Compound	Symmetry	Case	Functional	Remark	Result	expt.
Hf5ZrC	Cm	-	PET-MAD-S 1.6 (machine-learned potential)	-	shear modulus (Hill average) 65.58 GPa; Young's modulus (Hill average) 160.9 GPa; highest zone-centre vibration of the computed cell 538.8 cm⁻¹; energy of mixing from Hf6C and Zr6C in the P-31m structure -1.411 meV/atom; Poisson's ratio (Hill average) 0.227; longitudinal speed of sound in a polycrystal 4.005 km/s	-
LaYCN2O2	#156	-	DFT-PBEsol	-	shear modulus (Hill average) 25.25 GPa; Young's modulus (Hill average) 70.62 GPa; elastic constant C11 167.1 GPa; elastic constant C12 87.70 GPa; elastic constant C13 83.20 GPa	-
Ti2AgAl3	#156	-	PET-OMAD-S (machine-learned potential)	-	shear modulus (Hill average) 15.55 GPa; Young's modulus (Hill average) 44.36 GPa; elastic constant C11 120.8 GPa; elastic constant C12 98.76 GPa; elastic constant C13 63.10 GPa; elastic constant C33 215.8 GPa	-
MgRuIrGa	#216	-	PET-OMat-S (machine-learned potential)	-	shear modulus (Hill average) 75.28 GPa; Young's modulus (Hill average) 197.5 GPa; elastic constant C11 241.1 GPa; elastic constant C12 141.8 GPa; elastic constant C44 99.48 GPa; Poisson's ratio (Hill average) 0.312	-
Sn2TeSe6	#162	-	rVV10	-	shear modulus (Hill average) 14.29 GPa; Young's modulus (Hill average) 37.16 GPa; elastic constant C11 78.37 GPa; elastic constant C12 30.43 GPa; elastic constant C13 18.78 GPa; elastic constant C33 28.20 GPa	-
KLi2Bi	#59	-	MACE-MPA-0+D3(BJ) (machine-learned potential)	-	shear modulus (Hill average) 12.24 GPa; Young's modulus (Hill average) 30.34 GPa; highest zone-centre vibration of the computed cell 393.9 cm⁻¹; Poisson's ratio (Hill average) 0.239; longitudinal speed of sound in a polycrystal 2.997 km/s; transverse speed of sound in a polycrystal 1.755 km/s	-
CdSnBiSb	#24	-	PET-OMAD-S (machine-learned potential)	-	shear modulus (Hill average) 13.99 GPa; Young's modulus (Hill average) 37.37 GPa; Poisson's ratio (Hill average) 0.335; longitudinal speed of sound in a polycrystal 2.937 km/s; transverse speed of sound in a polycrystal 1.462 km/s; elastic Debye temperature 148.4 K	-
Sc2In2YN5	#166	-	PET-OMAD-S (machine-learned potential)	-	shear modulus (Hill average) 110.6 GPa; Young's modulus (Hill average) 274.9 GPa; elastic constant C11 339.9 GPa; elastic constant C12 106.6 GPa; elastic constant C13 92.90 GPa; elastic constant C33 339.3 GPa	-
distrontium germanide (Sr2Ge)	#225	-	DFT-r2SCAN	-	shear modulus (Hill average) 19.26 GPa; Young's modulus (Hill average) 47.61 GPa; elastic constant C11 69.09 GPa; elastic constant C12 10.46 GPa; elastic constant C44 14.45 GPa; highest zone-centre vibration of the computed cell 152.8 cm⁻¹	-
Zr4V4Sn3Ge	#107	-	PET-MAD-S 1.6 (machine-learned potential)	-	shear modulus (Hill average) 48.17 GPa; Young's modulus (Hill average) 127.6 GPa; highest zone-centre vibration of the computed cell 276.5 cm⁻¹; energy of mixing from ZrVSn and ZrVGe in the P4/nmm structure 15.96 meV/atom; Poisson's ratio (Hill average) 0.325; longitudinal speed of sound in a polycrystal 5.070 km/s	-
TaOsRh2	#123	-	DFT-HSE06	doubtful: differences from other cells or methods may come from unequal k-meshes, smearings or other settings	shear modulus (Hill average) 188.5 GPa; Young's modulus (Hill average) 473.1 GPa; elastic constant C11 484.0 GPa; elastic constant C12 281.8 GPa; elastic constant C13 208.1 GPa; elastic constant C33 530.5 GPa	-
ZnCd2HgS3Se	#6	-	Stillinger-Weber (force field)	-	shear modulus (Hill average) 34.06 GPa; Young's modulus (Hill average) 87.18 GPa; highest zone-centre vibration of the computed cell 418.1 cm⁻¹; energy of mixing from Cd3HgS3Se and Zn3HgS3Se in the Pm structure 10.54 meV/atom; Poisson's ratio (Hill average) 0.280; longitudinal speed of sound in a polycrystal 4.427 km/s	-
TiIrAl5	#123	-	PET-OMat-S (machine-learned potential)	-	shear modulus (Hill average) 64.20 GPa; Young's modulus (Hill average) 163.6 GPa; elastic constant C11 218.3 GPa; elastic constant C12 56.65 GPa; elastic constant C13 82.16 GPa; elastic constant C33 207.2 GPa	-
hafnia (HfO2)	#137	-	DFT-PBEsol	-	shear modulus (Hill average) 77.95 GPa; Young's modulus (Hill average) 207.8 GPa; elastic constant C11 402.3 GPa; elastic constant C12 244.9 GPa; elastic constant C13 70.80 GPa	HfO2 (P21/c): shear modulus 109.2 GPa (powder, sonic resonance at room temperature); HfO2 (monoclinic, P21/c): Young's modulus 240 GPa (298 K)
YNiCuZn	R3m	-	PET-OMat-S (machine-learned potential)	-	shear modulus (Hill average) 32.23 GPa; Young's modulus (Hill average) 85.25 GPa; elastic constant C11 154.2 GPa; elastic constant C12 74.18 GPa; elastic constant C13 48.63 GPa; elastic constant C33 97.83 GPa	-
wurtzite ZnSe	P63mc	at 2 GPa	DFT-PBEsol	-	shear modulus (Hill average) 27.64 GPa; Young's modulus (Hill average) 73.71 GPa; elastic constant C11 112.7 GPa; elastic constant C12 59.51 GPa; elastic constant C13 46.19 GPa	ZnSe (F-43m) at ambient pressure: shear modulus 29.1 GPa, Young's modulus 70 GPa
TaRhPdAg	#47	-	PET-MAD-S 1.6 (machine-learned potential)	-	shear modulus (Hill average) 60.18 GPa; Young's modulus (Hill average) 162.2 GPa; Poisson's ratio (Hill average) 0.347; longitudinal speed of sound in a polycrystal 4.409 km/s; transverse speed of sound in a polycrystal 2.133 km/s; elastic Debye temperature 285.4 K	-
ZnSiSe3	#148	-	SevenNet-l3i5 (machine-learned potential)	-	shear modulus (Hill average) 7.97 GPa; Young's modulus (Hill average) 21.38 GPa; elastic constant C11 93.36 GPa; elastic constant C12 59.19 GPa; elastic constant C13 2.92 GPa; elastic constant C33 9.05 GPa	-
half-Heusler ScAuPb	-	-	PET-MAD-S 1.6 (machine-learned potential)	-	shear modulus (Hill average) 33.03 GPa; Young's modulus (Hill average) 87.41 GPa; elastic constant C11 116.3 GPa; elastic constant C12 65.42 GPa; elastic constant C44 39.31 GPa; Poisson's ratio (Hill average) 0.323	-
TiAuAl	P-6m2	-	EAM (force field)	doubtful: it relaxed to a cell whose proportions differ from the given one's by over 8%	shear modulus (Hill average) 22.94 GPa; Young's modulus (Hill average) 63.97 GPa; energy relative to the F-43m structure -341.7 meV/atom; Poisson's ratio (Hill average) 0.394; longitudinal speed of sound in a polycrystal 3.962 km/s; transverse speed of sound in a polycrystal 1.656 km/s	-
BiInSe2	#166	-	PET-OMAD-S (machine-learned potential)	-	shear modulus (Hill average) 15.63 GPa; Young's modulus (Hill average) 41.66 GPa; elastic constant C11 68.86 GPa; elastic constant C12 25.95 GPa; elastic constant C13 36.61 GPa; elastic constant C33 44.09 GPa	-
Sr3CdS4	#221	-	rev-vdW-DF2	-	shear modulus (Hill average) 32.68 GPa; Young's modulus (Hill average) 81.51 GPa; elastic constant C11 120.2 GPa; elastic constant C12 20.42 GPa; elastic constant C44 24.47 GPa; Poisson's ratio (Hill average) 0.247	-
NaTlAg2Te2	P-3m1	-	DFT-PBEsol	-	shear modulus (Hill average) 14.50 GPa; Young's modulus (Hill average) 37.89 GPa; elastic constant C11 89.36 GPa; elastic constant C12 50.34 GPa; elastic constant C13 20.66 GPa	-
TiIrPtNi	Pmmm	-	PET-OMat-S (machine-learned potential)	-	shear modulus (Hill average) 124.6 GPa; Young's modulus (Hill average) 318.0 GPa; Poisson's ratio (Hill average) 0.276; longitudinal speed of sound in a polycrystal 5.227 km/s; transverse speed of sound in a polycrystal 2.905 km/s; elastic Debye temperature 400.7 K	-